Calculated properties

Task: estimate the vdW-DF2 result for CrFeI4 in Cm, monoclinic.
Answer: magnetization M 1.32 μ_B/atom

Task: estimate the DFT-PBE result for AuFeOTe in Cmme (-1.5% biaxial strain in the (001) plane).
Answer: maximum distance from Te to its first-shell neighbors 2.890 Å and strain perpendicular to the (001) plane 0.746 %

Task: estimate the DFT-PBEsol result for CdSnHg2Se4 in Pmmm (-1.5% biaxial strain in the (001) plane).
Answer: a-axis length 4.003 Å, unit-cell parameter b 5.636 Å, unit-cell edge length c 8.203 Å, volumetric mass density 8.508 g/cm³, average nearest-neighbor distance 2.818 Å and shortest Se–neighbor distance in the first coordination shell 2.818 Å

Q: What does SevenNet-l3i5 (machine-learned potential) give for TiPtSi2 in Pmn21, orthorhombic (+1.5% biaxial (001) strain at constant perpendicular cell length)?
A: The energy relative to the unstrained structure is 5.841 meV atom⁻¹ and the direction-averaged in-plane stress σip (positive for tension) is 3.975 GPa.

Task: estimate the DFT-PBEsol result for Mn2PtPd in Pmmm, orthorhombic (remark: not the ground state).
Answer: magnetization M 2.22 μ_B/atom

Task: estimate the GLLB-SC result for a sheet of ordered AlTe0.5Se0.5.
Answer: computed direct band gap 3.363 eV

Q: What does DFT-PBEsol give for NiSi2 in P4/mmm, tetragonal?
A: The average volume per atom is 12.9 Å³ per atom.
Experimentally, NiSi2 (Fm-3m) has a volume of 13.17 Å³/atom (diffraction).

Task: estimate the DFT-PBE result for K2TaNbO6 in P4mm, tetragonal (under biaxial strain of +0.8% in the (001) plane).
Answer: computed energy band gap 1.54 eV
When unstrained KTa0.5Nb0.5O3 (alloy) is measured, the band gap is 3.6 eV.

Q: What does PET-OMat-S (machine-learned potential) give for spinel FeCr2O4 (+1% [110] uniaxial strain)?
A: The energy relative to the unstrained structure is 0.685 meV atom⁻¹ and the tension-positive uniaxial stress is 1.949 GPa.

Q: What does DFT-PBEsol give for rock-salt GeC in Fm-3m?
A: The K0 is 187 GPa.

Task: estimate the MACE-MPA-0 (machine-learned potential) result for Ag2PbGeSe4 in I-4, tetragonal (+2% [110] uniaxial strain).
Answer: average volume per atom 29.9 Å³ per atom

Task: estimate the GW (G₀W₀@PBEsol) result for Mg2ZnO3 in P-3m1, trigonal (under biaxial strain of +3% in the (0001) plane).
Answer: computed energy band gap 4.85 eV

Q: What does DFT-PBEsol give for MnPb in P213, cubic?
A: The average volume per atom is 19.5 Å³ per atom.

Q: What does PBE+SOC give for a sheet of SnSb2Te4 (biaxial strain ε∥ = +2%)?
A: The computed direct band gap is 0.541 eV.

Task: estimate the DFT-PBEsol result for Cs6ZnSnS6 in Cm, monoclinic.
Answer: a-axis length 9.154 Å, unit-cell parameter b 13.68 Å, unit-cell edge length c 8.175 Å, volumetric mass density 3.929 g/cm³, average nearest-neighbor distance 2.778 Å and interaxial angle β in the conventional cell 104.2 degrees

Q: What does rev-vdW-DF2 give for Ge2As2Te5 in P-3m1 (-1.6% biaxial strain in the (0001) plane)?
A: The strain perpendicular to the (0001) plane is 1.772 %.

Q: What does MS2 give for a sheet of SnGeS4 (+2% uniaxial strain in its plane, at right angles to a shortest lattice vector, other dimensions held)?
A: The valence band maximum below the vacuum level is 6.84 eV.

Task: estimate the DFT-PBE result for KLaCrO4 in Cmmm, orthorhombic (Amm2-type order, 67% pairs of dissimilar atoms).
Answer: average volume per atom 13.4 Å³ per atom

Q: What does DFT-PBEsol give for ordered Ge1.5Si1.5N4 in P-6, hexagonal (under biaxial strain of -1.5% in the (0001) plane) (remark: doubtful)?
A: The harmonic mean of the directional hole effective masses is 1.379 m₀ and the energy relative to the unstrained structure is 8.178 meV atom⁻¹.

Task: estimate the DFT (LDA) result for NbW3Se8 in Imm2 (remark: doubtful: it includes the strain energy of another functional's geometry).
Answer: enthalpy of formation -0.64 eV atom⁻¹

Q: What does PBE+rVV10L give for LiAg7 in Fm-3m (+3% shear strain between [001] and [110])?
A: The energy relative to the unstrained structure is 2.318 meV atom⁻¹ and the shear component of the stress tensor is 1.495 GPa.

Task: estimate the DFT (LDA) result for HfTa2C3 in Immm, orthorhombic (-1.5% biaxial (001) strain at constant perpendicular cell length).
Answer: mean density of states in a window of roughly ±0.2 eV centred on EF 0.270 states/eV per atom, energy relative to the unstrained structure 14.07 meV atom⁻¹ and direction-averaged in-plane stress σip (positive for tension) -13.08 GPa

Q: What does PET-OMAD-S (machine-learned potential) give for NbWCN in Pmma, orthorhombic (-4.5% biaxial (001) strain at constant perpendicular cell length)?
A: The energy relative to the unstrained structure is 112.5 meV atom⁻¹ and the direction-averaged in-plane stress σip (positive for tension) is -42.88 GPa.

Q: What does DFT (LDA) give for γ-GaSe in R3m, rhombohedral (under biaxial strain of -1.2% in the (0001) plane)?
A: The lowest q = 0 optical phonon frequency ν_opt (minus sign if imaginary) is 57.87 cm⁻¹.